Computed values

kochkarite (PbBi4Te7) (P-3m1), neutral Bi vacancy (site 2 of 2), 36-atom cell, from the pure elements
functional: r²SCAN+D3(BJ)
remark: doubtful: it includes the strain energy of another functional's geometry
formation energy E_f: 2.82 eV

SnGe₂ (P3m1), (112̄0) surface, 6.3 Å film, hydrogen-capped
functional: PBE
ionization potential (IP): 4.59 eV

MoVN₂ (P6̄m2), (112̄0) surface, 8.5 Å film
functional: PBE
remark: doubtful: it includes the strain energy of another functional's geometry
surface energy: 2.00 J m-2

WTaTe₄ (P6̄m2)
functional: optB88-vdW
mean density of states in a window of roughly ±0.4 eV centred on EF: 0.426 states/eV per atom
VRH shear modulus G: 22.51 GPa
aggregate Young's modulus Y (VRH): 56.10 GPa
elastic constant C11: 113.8 GPa
elastic constant C12: 33.98 GPa
elastic constant C13: 10.66 GPa

La₄N₂S₃ (Pnnm), (100) surface, 10.2 Å film
functional: PBE
surface energy: 0.86 J m-2

ordered W₀.₅Mo₀.₅Se₂ (P3̄m1), neutral missing Mo atom, 36-atom cell, from the pure elements
functional: rev-vdW-DF2
formation energy E_f: 5.22 eV

GaAlBAs3 (P3m1), (11-20) surface, 5.8 Å film
functional: HSE06@PBE
electron affinity: 4.01 eV

Pb₂SnSe₂Te (Immm), (100) surface, 8.7 Å film
functional: PBEsol
electron affinity: 3.91 eV

BiInAsSb (R3m), neutral Bi-on-As antisite, 28-atom cell
functional: PBE
mean density of states in a window of roughly ±0.4 eV centred on EF: 0.528 states/eV per atom

NiCoFe (P2/m), (001) surface, 12.2 Å film
functional: vdW-DF
mean density of states in a window of roughly ±0.2 eV centred on EF: 0.907 states/eV per atom
spin polarization near EF: -67.51 %
largest atomic spin magnetic moment: 2.825 μB

ordered Ge₀.₅Si₀.₅O₂ (Pmn2₁)
functional: MACE-MPA-0 (machine-learned potential)
volume: 8.9 Å³ per atom

beta-silicon nitride (P6₃/m), (0001) surface, 4.4 Å film
functional: LDA
remark: doubtful: it includes the strain energy of another functional's geometry
surface energy: 3.24 J m-2
experimental value: Si3N4 (phase not stated): mean surface energy 1.8 J/m² (clean powder)

ordered AlAs₀.₂₅P₀.₇₅ (Pm)
functional: LDA
ΔEf: -0.31 eV atom⁻¹

gray antimony (Sb), (0001) surface, 11.0 Å film
functional: LDA
mean density of states in a window of roughly ±0.2 eV centred on EF: 0.086 states/eV per atom

ZrO2 (P42/nmc), (100) surface, 3.6 Å film
functional: HSE06
ionization potential (IP): 7.26 eV

ordered In₀.₈Ga₀.₂As (Imm2)
functional: rSCAN
remark: doubtful: it includes the strain energy of another functional's geometry
ΔEf: -0.39 eV atom⁻¹

GeI₂ (germanium diiodide) (R3̄m), sheet, 1 layer
functional: LDA (VWN)
theoretical bandgap energy: 2.05 eV
experimental value: bulk GeI2 (P-3m1): band gap 2.59 eV (optical measurement)

SiHfO4 (P4/nbm), (100) surface, 7.5 Å film
functional: PBEsol
surface energy: 0.97 J m-2

MnNi2Ge2 (Cmcm), (001) surface, 14.9 Å film
functional: PBEsol
mean density of states in a window of roughly ±0.2 eV centred on EF: 0.580 states/eV per atom
spin polarization near EF: -0.64 %
largest atomic spin magnetic moment: 3.369 μB

pyrochroite H₂MnO₂ (P3̄m1), sheet, 1 layer
functional: rev-vdW-DF2
remark: not the ground state
largest atomic spin magnetic moment: 4.487 μB

NiZnInSb (P3m1)
functional: PBE
min. optical phonon freq. at Γ (imag. as negative): 109.0 cm⁻¹

CaCl2 (Fm-3m), (110) surface, 7.0 Å film
functional: HSEsol
theoretical bandgap energy: 5.48 eV
experimental value: bulk CaCl2 (Pnnm): band gap 10.5 eV (single crystal, XPS and quantum yield)

B₂AsN (P4̄m2)
functional: GFN1-xTB (tight binding)
compression modulus: 219 GPa

HfBe₅ (P6/mmm)
functional: PBEsol
mean density of states in a window of roughly ±0.4 eV centred on EF: 0.232 states/eV per atom

zinc-blende mercury sulfide, (110) surface, 16.6 Å film
functional: r2SCAN
surface energy: 0.22 J m-2

SnCuAg₂ (Pmn2₁), (100) surface, 9.2 Å film
functional: r2SCAN
surface energy: 0.71 J m-2

Au5CoSn6 (P-3m1), neutral Co interstitial, 36-atom cell
functional: PBE
mean density of states in a window of roughly ±0.4 eV centred on EF: 0.472 states/eV per atom

ordered SnS₁.₅Te₀.₅ (Ima2)
functional: PBE
cell parameter a: 7.887 Å
unit-cell parameter b: 10.78 Å
c-axis lattice parameter: 7.574 Å

Heusler Ni₂MnSb, (110) surface, 6.3 Å film
functional: r²SCAN+rVV10
E_vac − EF: 4.60 eV

Heusler Co₂FeGe
functional: PBEsol
average band velocity magnitude at EF: 2.659 10⁵ m/s
largest atomic spin magnetic moment: 2.742 μB

Hg₂TeO₄ (P2/c)
functional: MACE-MPA-0+D3(BJ) (machine-learned potential)
volume: 19.9 Å³ per atom

TeSe (C2)
functional: LDA
ΔEf: 0.00 eV atom⁻¹